DFT (LDA) gives AgIn₂Sb (space group Amm2, no. 38) a density of states within about 0.2 eV of the Fermi level of 0.373 states/eV per atom and a mean Fermi velocity of 7.044 10⁵ m/s.
DFT-r2SCAN predicts that AgCu₂Sn₃S₈ (space group R-3m, no. 166) has an energy of formation of -0.43 eV/atom.
GFN1-xTB (tight binding) predicts that Sn₈Ge₇Si (space group P3m1, no. 156) ((11-20) plane strained biaxially by +1.5%) has a volume of 28.9 Å³/atom.
DFT-HSE06 gives AlAgPtRh (space group F-43m, no. 216) (pressure: 15 GPa) a calculated band gap of 0.00 eV.
DSH predicts that Ag₂CuFr₃As₂ (space group C2/m, no. 12) has a calculated band gap of 2.09 eV.
DFT-r2SCAN gives Li4Nb4SO7 (space group Cm) a hole mass (harmonic mean over directions) of 0.728 m_e.
BEEF-vdW gives AgAu (space group Pm-3m, no. 221) (remark: doubtful) a mean Fermi velocity of 11.79 10⁵ m/s.
r²SCAN+D3(BJ) predicts that ZrNbSe₂Te₂ (space group Cm, no. 8) has a density of states within about 0.2 eV of the Fermi level of 0.523 states/eV per atom.
DFT-HSE06 gives CrZn3Se4 (space group P-43m) (spins ferromagnetic) a largest spin moment on one atom of 3.703 μB.
BLYP gives LiTcO4 (space group Cmcm) a hole mass (harmonic mean over directions) of 3.213 m_e.
DFT-r2SCAN gives Ag₂Sb₂MnSe₆ (space group C2, no. 5) (ordered, space group C2, 67% unlike pairs) a volume of 23.8 Å³/atom.
DFT-r2SCAN gives delafossite CuScO₂ (space group R-3m, no. 166) (ε_biax = +4.5% in the (11-20) plane, all other strains zero) an energy relative to the unstrained cell of 57.88 meV/atom and a mean in-plane stress, positive in tension of 14.88 GPa.
DFT (LDA) gives rock-salt indium monophosphide (space group Fm-3m, no. 225) a volume of 20.0 Å³/atom. Measurements on InP (F-43m) find a volume of 25.41 Å³/atom (diffraction).
DFT (LDA) gives SnH3Cl (space group Cmc21) (at 1 GPa) a calculated smallest direct gap of 4.131 eV.
DFT (LDA) predicts that SnNa₂I₄ (space group Cmmm, no. 65) has an elastic Debye temperature of 137.4 K.
PET-OMat-S (machine-learned potential) gives Ti₃Hf₃CN₂ (space group P31m, no. 157) a volume of 14.4 Å³/atom.
DFT-r2SCAN predicts that MgTi3Ni4 (space group R-3m) has an energy of formation of -0.33 eV/atom.
PBEsol+DMFT predicts that Al₄Ni₂Fe (space group I4/mmm, no. 139) has a calculated band gap of 0.00 eV.
DFT-HSE06 gives TiZrPb₂N₄ (space group P4mm, no. 99) a density of 8.301 g/cm³, a mean distance to the nearest neighbour of 2.076 Å, a lattice constant a of 3.958 Å, a lattice constant c of 7.784 Å and a mean distance from the Pb site to its first shell of neighbours of 3.010 Å.
mBEEF predicts that ReSnS₂Se₂ (space group C2/m, no. 12) (remark: doubtful: differences from other cells or methods may come from unequal k-meshes, smearings or other settings) has a largest spin moment on one atom of 2.096 μB.
LAK gives CuRuC₅N₆O (space group I4mm, no. 107) a net moment of 0.07 μB/atom.
HSE06+D3 gives SnTiHfS₆ (space group R-3, no. 148) (uniaxially strained by +0.75% along [11-20]) a calculated band gap of 1.06 eV.
GLLB-SC gives SnBeLi₂Se₄ (space group I-4, no. 82) (pressure: 1 GPa) (remark: doubtful) a mean electron mass of 0.37 m_e.
GW (G0W0@HSE06) predicts that In2Ga2B4AsP7 (space group P1) (P1 order with 17% unlike pairs) (remark: doubtful: a label or description may not fit the structure that was computed) has a calculated band gap of 1.06 eV.